With r2SCAN meta-GGA, we obtain for Mn1 Pt4 Sc3 in P4/mmm a V/N of 17.0 A^3/atom.
With r2SCAN meta-GGA, we obtain for Fe4RuIr5 in P4/mmm a V/N of 13.4 A^3/atom.
Experimentally, Mo1 Na4 O5 (P-1) has a volume of 12.72 Å³/atom (diffraction). Calculations on Mo1 Na4 O5 in I4 with r2SCAN meta-GGA yield a V/N of 12.4 A^3/atom.
Calculations on At1 Br5 La2 in Pm with r2SCAN+rVV10 yield a V/N of 32.7 A^3/atom.
With r2SCAN meta-GGA, we obtain for ordered CaIn0.5Ga0.5 in P4/mmm a V/N of 26.2 A^3/atom.
With r2SCAN meta-GGA, we obtain for Au2 C1 O1 Sc6 in Fm-3m a V/N of 17.2 A^3/atom.
Calculations on Na1 Np1 Rb2 S4 in P2/m with r2SCAN+rVV10 yield a V/N of 27.2 A^3/atom.
Calculations on Ca1 Y5 in P4/mmm with r2SCAN meta-GGA yield a V/N of 35.0 A^3/atom.